{"compound": "NaLuTe2", "space_group": "R-3m", "method": "r²SCAN", "formation energy per atom [eV atom⁻¹]": -1.5}
{"compound": "BaAuZn", "space_group": "Cmcm", "method": "HSE06", "average volume per atom [Å³/atom]": 29}
{"compound": "Ag2CuAl3", "space_group": "P4/mmm", "method": "SevenNet-l3i5 (machine-learned potential)", "remark": "doubtful: it relaxed to a cell whose proportions differ from the given one's by over 8%", "formation energy per atom [eV atom⁻¹]": -0.1}
{"compound": "Al3PAs2", "space_group": "I-4m2", "method": "PBEsol", "v_t (polycrystal) [km/s]": 3.554, "Debye temperature from elastic constants [K]": 419.9}
{"compound": "Hg3MgS2Se2", "space_group": "Cmm2", "method": "HSE06", "calculated band gap [eV]": 1.0}
{"compound": "Mg2MoInO6", "space_group": "R3", "method": "r²SCAN", "average volume per atom [Å³/atom]": 11}
{"compound": "In3Ga3NSb5", "space_group": "Pmm2", "method": "PBEsol", "remark": "doubtful", "refractive index at 193 nm": 0.632}
{"compound": "S2As2O9", "space_group": "P21/c", "system": "at 1.5 GPa", "method": "r²SCAN+D3(BJ)+SOC", "average volume per atom [Å³/atom]": 13, "expt.": "S2As2O9 (P21/c) at ambient pressure: volume 14.13 Å³/atom (diffraction)"}
{"compound": "Ta4CoCu3Al4", "space_group": "Amm2", "system": "at 15 GPa", "method": "r²SCAN", "average volume per atom [Å³/atom]": 13}
{"compound": "FeCu3C6N6", "space_group": "P-31m", "method": "MACE-MPA-0 (machine-learned potential)", "softest optical mode frequency at q = 0 (negative if unstable) [1/cm]": 59.16}
{"compound": "BaZrTiO5", "space_group": "C2/c", "method": "N12-SX", "calculated minimum direct band gap [eV]": 5.283, "median optical transition energy E_med [eV]": 9.657}
{"compound": "Ti2Nb2WRu3", "space_group": "I4mm", "method": "r²SCAN+rVV10", "remark": "doubtful: it includes the strain energy of another functional's geometry", "formation energy per atom [eV atom⁻¹]": -0.4}
{"compound": "CmS2", "space_group": "Fm-3m", "method": "PBEsol", "average volume per atom [Å³/atom]": 22}
{"compound": "B2 NiHf", "method": "HSE06", "elastic stiffness constant C44 [GPa]": 42.09, "Poisson's ratio (Voigt–Reuss–Hill average)": 0.394, "isotropic aggregate V_P [km/s]": 4.104, "v_t (polycrystal) [km/s]": 1.719, "Debye temperature from elastic constants [K]": 230.2}
{"compound": "Ta7W", "space_group": "Cmmm", "method": "r²SCAN", "distance from W to its farthest first-shell neighbor [Å]": 2.805}
{"compound": "2H-NbSe2", "space_group": "P63/mmc", "system": "+3% uniaxial strain along [1-100]", "method": "r²SCAN+D3(BJ)", "DOS near E_F (about ±0.2 eV) [states/eV per atom]": 0.943, "total energy per atom referenced to zero strain [meV/atom]": 7.945, "σ_uniaxial (tensile > 0) [GPa]": 3.845}